Computed values

DFT (LDA) gives Sn2GeSi5 (space group Cmm2) (remark: without LO-TO splitting) a top zone-centre optical mode of 461 cm⁻¹.
DFT-PBEsol gives tetragonal HfPtPdAu (space group I-4m2, #119) (at the lattice parameters of HfPtPdCu) (remark: without LO-TO splitting) a top zone-centre optical mode of 201 cm⁻¹.
PET-OMAD-S (machine-learned potential) predicts that Rb4SSe (space group R-3m) (remark: without LO-TO splitting) has a top zone-centre optical mode of 160 cm⁻¹.
DFT-PBEsol predicts that monoclinic niobia (Nb2O5) (space group C2/m, #12) (+2% [001] uniaxial strain) (remark: without LO-TO splitting) has a top zone-centre optical mode of 949 cm⁻¹. In experiments on unstrained Nb2O5 (N, C2/m), the highest zone-centre phonon is 995 cm⁻¹ (298 K).
DFT-HSE06 predicts that rhombohedral Zr2V3Mn (space group R-3m, #166) (remark: without LO-TO splitting) has a top zone-centre optical mode of 299 cm⁻¹.
PET-MAD-S 1.6 (machine-learned potential) predicts that cubic MgHfRuPt (space group F-43m, #216) (remark: without LO-TO splitting) has a top zone-centre optical mode of 286 cm⁻¹.
DFT-r2SCAN gives trigonal GaAlAsBi (space group P3m1, #156) (remark: without LO-TO splitting) a top zone-centre optical mode of 350 cm⁻¹.
HSE12s gives tetragonal YCr2GeSi (space group I4mm, #107) (remark: not the ground state; doubtful; without LO-TO splitting) a top zone-centre optical mode of 348 cm⁻¹.
DFT-PBEsol predicts that wurtzite ZnS (space group P63mc) (+4.5% shear strain between [1-100] and [0001]) (remark: without LO-TO splitting) has a top zone-centre optical mode of 338 cm⁻¹. In the lab, unstrained ZnS (F-43m) shows a highest zone-centre phonon of 276.9 cm⁻¹ (inelastic neutron scattering at room temperature).
DFT-PBEsol gives Ti3VAl2N2 (space group P3m1) (remark: without LO-TO splitting) a top zone-centre optical mode of 628 cm⁻¹.
SevenNet-0 (machine-learned potential) predicts that orthorhombic V2NbSb (space group Ama2, #40) (remark: without LO-TO splitting) has a top zone-centre optical mode of 213 cm⁻¹.
HSE06+D3(BJ) predicts that monoclinic magnesium metastannate (MgSnO3) (space group P2_1/m, #11) (+1.5% (001) biaxial strain) (remark: without LO-TO splitting) has a top zone-centre optical mode of 780 cm⁻¹.
DFT-r2SCAN gives KNa2PO3S (space group Cm) (-0.5% biaxial strain in the (001) plane) (remark: without LO-TO splitting) a top zone-centre optical mode of 1056 cm⁻¹.
DFT-PBEsol predicts that orthorhombic KNaCa2I2Br4 (space group Amm2, #38) (remark: without LO-TO splitting) has a top zone-centre optical mode of 219 cm⁻¹.
DFT-r2SCAN gives tetragonal ScRh2NiB (space group P4/mmm, #123) (remark: without LO-TO splitting) a top zone-centre optical mode of 610 cm⁻¹.
DFT-HSE06 gives VIr3 (space group Pm-3m) (remark: without LO-TO splitting) a top zone-centre optical mode of 196 cm⁻¹.
r2SCAN+D3(BJ) predicts that Mg2CdZnSe4 (space group Amm2) (remark: without LO-TO splitting) has a top zone-centre optical mode of 309 cm⁻¹.
vdW-DF-C09 gives rhombohedral CsAsS2 (space group R-3m, #166) (remark: without LO-TO splitting) a top zone-centre optical mode of 273 cm⁻¹.
DFT-r2SCAN predicts that tetragonal LaPtSi (space group I4_1md, #109) (remark: without LO-TO splitting) has a top zone-centre optical mode of 321 cm⁻¹.
PET-OMat-S (machine-learned potential) gives tetragonal NiAu (space group P4/nmm, #129) (under 2 GPa pressure) (remark: without LO-TO splitting) a top zone-centre optical mode of 238 cm⁻¹.
DFT-PBEsol predicts that weberite-type La3TaO7 (space group Cmcm, #63) (-3% [010] uniaxial strain) (remark: without LO-TO splitting) has a top zone-centre optical mode of 833 cm⁻¹.
DFT-PBEsol predicts that rhombohedral Ge4C (space group R3m, #160) (remark: without LO-TO splitting) has a top zone-centre optical mode of 630 cm⁻¹.
DFT-PBEsol predicts that orthorhombic Ta6Cr2FeCo3 (space group Immm, #71) (remark: without LO-TO splitting) has a top zone-centre optical mode of 276 cm⁻¹.
PET-MAD-S 1.6+D3(BJ) (machine-learned potential) predicts that trigonal AsSeCl (space group P3m1, #156) (under 3 GPa pressure) (remark: without LO-TO splitting) has a top zone-centre optical mode of 290 cm⁻¹.
DFT-PBEsol gives FeAuF6 (space group R-3) (on the lattice of RuAuF6) (remark: without LO-TO splitting) a top zone-centre optical mode of 504 cm⁻¹.
DFT-PBEsol gives orthorhombic lithium metastannate (Li2SnO3) (space group Cmmm, #65) (-1.2% [100] uniaxial strain) (remark: without LO-TO splitting) a top zone-centre optical mode of 639 cm⁻¹.
DFT-PBEsol predicts that 6H-SiC (space group P63mc) (+1% biaxial strain in the (10-10) plane, other dimensions held) (remark: without LO-TO splitting) has a top zone-centre optical mode of 910 cm⁻¹. In the lab, unstrained SiC (3-layer polytype, F-43m) shows a highest zone-centre phonon of 795 cm⁻¹ (Raman).
DFT-PBEsol predicts that monoclinic RbKZnSn (space group P2_1/m, #11) (remark: without LO-TO splitting) has a top zone-centre optical mode of 235 cm⁻¹.
r2SCAN+D3(BJ)-ATM predicts that post-perovskite calcium metastannate (-2% [100] uniaxial strain) (remark: without LO-TO splitting) has a top zone-centre optical mode of 703 cm⁻¹.
AM05 predicts that cubic CsNa2Bi (space group Fm-3m, #225) (remark: without LO-TO splitting) has a top zone-centre optical mode of 121 cm⁻¹.
DFT-r2SCAN gives fluorite-type strontium dichloride (-1.2% (111) biaxial strain) (remark: without LO-TO splitting) a top zone-centre optical mode of 188 cm⁻¹.
EAM (force field) gives tetragonal TaPd (space group P4/nmm, #129) (remark: doubtful: it relaxed to a cell whose proportions differ from the given one's by over 8%; without LO-TO splitting) a top zone-centre optical mode of 163 cm⁻¹.